Calculated properties

beta-molybdenum disilicide, hafnium on the molybdenum site, 1 in 9 | M05-2X | computed widest gap near the Fermi level: 1.373 eV | computed gap between filled and empty levels: 1.373 eV
GdBi$_{2}$O$_{4}$Cl (P4/mmm), tellurium on the chlorine site, 1 in 4 | PBEsol | computed widest gap near the Fermi level: 0.733 eV | computed gap between filled and empty levels: 0.000 eV; vs experimental value: undoped GdBi2O4Cl (P4/mmm): band gap 2.34 eV (powder, diffuse reflectance)
Ga$_{3}$AlAs$_{4}$ (Cm) | r2SCAN | computed widest gap near the Fermi level: 1.106 eV | computed gap between filled and empty levels: 1.106 eV; vs experimental value: Ga0.75Al0.25As (alloy, F-43m): band gap 1.81 eV (film, 300 K, direct, reflectivity)
InGa$_{5}$Al$_{2}$N$_{8}$ (Cm) | HISS+SOC | computed widest gap near the Fermi level: 4.058 eV | computed gap between filled and empty levels: 4.058 eV
NaMgIrH$_{6}$ (F-43m), manganese on the iridium site, 1 in 4 | MS-PBEl | computed widest gap near the Fermi level: 2.557 eV | computed gap between filled and empty levels: 0.000 eV
Sb4S3Te3 (P1), Ge substituting for Sb (next to 2 S), 1 in 12 | HSE06 | computed widest gap near the Fermi level: 0.962 eV | computed gap between filled and empty levels: 0.000 eV
SrRuTeO$_{6}$ (P312), neutral oxygen vacancy, 27-atom cell | HSE06 | computed widest gap near the Fermi level: 1.944 eV | computed gap between filled and empty levels: 1.944 eV | net spin moment of the cell: 6 μB | largest spin moment on one atom: 1.290 μB
ScInGa2N4 (C2/m) | AM05 | computed widest gap near the Fermi level: 1.536 eV | computed gap between filled and empty levels: 1.536 eV
Zn$_{3}$Al$_{2}$Se$_{6}$ (R3), tin on the aluminum site (site 1 of 2), 1 in 8 | PBEsol (remark: doubtful: the moment doesn't fit the electron count, so bands are partly filled on this k-mesh) | computed widest gap near the Fermi level: 0.732 eV | computed gap between filled and empty levels: 0.000 eV
Mg$_{2}$ZnBN$_{3}$ (P6$_{3}$/mmc) | HLE17 | computed widest gap near the Fermi level: 1.804 eV | computed gap between filled and empty levels: 1.804 eV
RbMgBiCl6 (P312), neutral Cl interstitial, 27-atom cell | TASK | computed widest gap near the Fermi level: 4.924 eV | computed gap between filled and empty levels: 0.000 eV
stannite-type Cu$_{2}$HgSiTe$_{4}$, platinum on the copper site, 1 in 8 | HSE06 | computed widest gap near the Fermi level: 0.395 eV | computed gap between filled and empty levels: 0.000 eV
TiSi$_{7}$C$_{8}$ (Cm), phosphorus on the carbon site (site 6 of 8), 1 in 16 | HSE06 | computed widest gap near the Fermi level: 1.486 eV | computed gap between filled and empty levels: 0.349 eV | net spin moment of the cell: 1 μB | largest spin moment on one atom: 0.474 μB
Hg$_{5}$ZnS$_{6}$ (P3m1), neutral sulfur vacancy (site 2 of 6), 36-atom cell | r2SCAN+D3(BJ)-ATM | computed widest gap near the Fermi level: 0.465 eV | computed gap between filled and empty levels: 0.465 eV
indium germanate (In$_{2}$Ge$_{2}$O$_{7}$) (Fd-3m) | HSE06 | computed widest gap near the Fermi level: 3.157 eV | computed gap between filled and empty levels: 3.157 eV; vs experimental value: In2Ge2O7 (C2/m): band gap 4.43 eV
Si6Ge5Sn (P-4m2), neutral Sn-on-Ge antisite (site 1 of 3), 24-atom cell | HSE06 | computed widest gap near the Fermi level: 0.690 eV | computed gap between filled and empty levels: 0.690 eV
K2PbZrSe4 (P2/m), As substituting for Se (6-fold site), 1 in 16 | HSE06 | computed widest gap near the Fermi level: 0.964 eV | computed gap between filled and empty levels: 0.000 eV
MgZnIn$_{4}$O$_{8}$ (R3m), neutral oxygen vacancy (next to 2 In, 1 Mg and 1 Zn), 28-atom cell | PBEsol | computed widest gap near the Fermi level: 0.277 eV | computed gap between filled and empty levels: 0.139 eV
RbKSr$_{2}$I$_{6}$ (R3), selenium on the iodine site (site 1 of 2), 1 in 18 | HSE06 | computed widest gap near the Fermi level: 2.868 eV | computed gap between filled and empty levels: 1.669 eV | net spin moment of the cell: 1 μB | largest spin moment on one atom: 0.770 μB
CdSnSe$_{2}$ (P-1), neutral tin vacancy (site 1 of 2), 24-atom cell | B3LYP | computed widest gap near the Fermi level: 0.594 eV | computed gap between filled and empty levels: 0.594 eV
Na$_{2}$AcBiSe$_{4}$ (P2/m), neutral sodium vacancy (site 2 of 2), 32-atom cell | HSE06 | computed widest gap near the Fermi level: 1.937 eV | computed gap between filled and empty levels: 0.000 eV
MgZn3S3Te (Pm), Li substituting for Zn (site 3 of 3), 16.7% Li | HSE06 (remark: doubtful) | computed widest gap near the Fermi level: 1.531 eV | net spin moment of the cell: 0.000 μB | largest spin moment on one atom: 0.000 μB
RbKAgP (Amm2), strontium on the rubidium site, 1 in 8 | r2SCAN | computed widest gap near the Fermi level: 1.391 eV | computed gap between filled and empty levels: 0.000 eV
nickel(II) tungstate (NiWO$_{4}$) (P2/c) | PBEsol (remark: not the ground state) | computed widest gap near the Fermi level: 0.366 eV | computed gap between filled and empty levels: 0.366 eV; vs experimental value: band gap 3.0 eV (monoclinic wolframite, powder, 300 K, optical absorption)